Calculated properties

Crystal; Space group; Method; Result; expt.
Sn4SeSO6; R3m; r2SCAN+D3(BJ); ΔE_mix vs. R-3m Sn2SO3 and R-3m Sn2SeO3 1.261 meV/atom; -
IrSn4; Ccce; GGA-PBE; atomic volume 23.9 Å³ per atom; IrSn4 (I41/acd): volume = 22.66 Å³/atom (diffraction)